Simulation summary

With GGA-PBEsol, we obtain for PbZn2SnSe4 (Pmmm) (on the lattice of PbZn2SnS4) a density of states within about 0.2 eV of the Fermi level of 0.213 states/eV per atom.
With HSE, we obtain for MgErIr₄ (F-43m, no. 216) a magnetic moment of 0.5 μB per atom.
Calculations on Nb₂TaMo₆ (C2/m, no. 12) (-3% uniaxial strain along [100]) with r²SCAN yield a lattice constant a of 12.77 Å, a lattice constant b of 4.546 Å, a lattice constant c of 5.362 Å, a density of 10.73 g/cm³, a mean distance to the nearest neighbour of 2.673 Å and a shortest distance from Mo to its first shell of neighbours of 2.668 Å.
With GGA-PBEsol, we obtain for YPd (Pnma) a formation energy of -0.9 eV per atom. Experiment gives YPd (phase not stated) a formation enthalpy of -190 kJ/mol (298 K, high temperature calorimetry).
With r²SCAN+D3(BJ), we obtain for Y₂OS₂ (P4/nmm, no. 129) an elastic constant C11 of 167.6 GPa, an elastic constant C12 of 50.69 GPa, an elastic constant C13 of 43.64 GPa, an elastic constant C33 of 130.9 GPa and an elastic constant C44 of -4.20 GPa.
With GGA-PBEsol, we obtain for FeNiB₂ (Imma, no. 74) a magnetic moment of 0.2 μB per atom.
With r²SCAN, we obtain for Mo4Au3O12 (Im-3) (+1% biaxial strain in the (001) plane) a density of states within about 0.4 eV of the Fermi level of 0.289 states/eV per atom, an energy relative to the unstrained cell of 3.109 meV/atom and a mean in-plane stress, positive in tension of 4.425 GPa.
With PET-MAD-S 1.6 (machine-learned potential), we obtain for BaSrSeTe (R3m) an elastic constant C44 of 29.40 GPa, a Poisson's ratio (Hill average) of 0.248, a longitudinal speed of sound in a polycrystal of 3.716 km/s, a transverse speed of sound in a polycrystal of 2.151 km/s and an elastic Debye temperature of 213.7 K.
Calculations on Sc3N (R-3c) with SevenNet-l3i5 (machine-learned potential) yield a volume of 18 Å³ per atom.
With evGW0@r²SCAN, we obtain for KYSe₂ (R-3m, no. 166) a calculated smallest direct gap of 4.497 eV.
Calculations on WCrSi₃C₅ (P3m1, no. 156) with GAM (remark: doubtful: it includes the strain energy of another functional's geometry) yield a formation energy of 0.5 eV per atom.
Calculations on MgZnHfO₄ (Imma, no. 74) with r²SCAN (remark: doubtful) yield a hole mass (harmonic mean over directions) of 1.261 m_e.
With HSE, we obtain for cobalt metaphosphate (CoP₂O₆) (P-31m, no. 162) (remark: not the ground state) a largest spin moment on one atom of 2.767 μB.
Calculations on BTe₃O₃F₁₅ (P6₃/m, no. 176) (+1.5% biaxial strain in the (0001) plane) with TPSSh yield a calculated band gap of 5.8 eV.
With HSE, we obtain for Pb3Cd2Se5 (R-3m) a calculated band gap of 0.9 eV.
Calculations on C₁₈H₄F₄N₄S₄ (P-1, no. 2) (at 2 GPa) with rVV10 (remark: doubtful: the cell isn't fully relaxed) yield an electron effective mass of 0.82 electron masses.
With SevenNet-l3i5 (machine-learned potential), we obtain for Ta₆W (C2/m, no. 12) a lowest optical phonon at the zone centre (negative if imaginary) of 72.37 cm⁻¹.
With HSEsol, we obtain for Ag2In2GaSn3 (C222) (remark: doubtful: it relaxed to a cell whose proportions differ from the given one's by over 8%) a density of states within about 0.2 eV of the Fermi level of 0.334 states/eV per atom.
Calculations on Au3Cu (Pmmn) with GGA-PBEsol yield a volume of 16 Å³ per atom. In the lab, Au3Cu (Pm-3m) shows a volume of 17.07 Å³/atom (diffraction).
With rev-vdW-DF2, we obtain for ordered Sn₀.₅Ge₀.₅SSe (Cm, no. 8) (+1% biaxial strain in the (100) plane) (remark: doubtful) an electron effective mass of 0.31 electron masses.
With SevenNet-0 (machine-learned potential), we obtain for ordered Ta₀.₂₅Nb₀.₇₅W₀.₅Mo₁.₅ (Immm, no. 71) a formation energy of -0.2 eV per atom.
Calculations on YRu2Hg3 (P6/mmm) with HSE yield a calculated band gap of 0.0 eV.
With GGA-PBEsol, we obtain for Ti₂FeAuCo₂Al₂ (P-4m2, no. 115) (remark: not the ground state) a formation energy of -0.5 eV per atom.
Calculations on carbon disulfide (CS₂) (Pnma, no. 62) with HSE06+D3 yield a density of 1.413 g/cm³, a mean distance to the nearest neighbour of 1.542 Å, a lattice constant a of 8.970 Å, a lattice constant b of 6.871 Å, a lattice constant c of 5.806 Å and a mean distance from the S site to its first shell of neighbours of 1.542 Å. When CS2 (Cmce) is measured, the density is 1.554 g/cm³.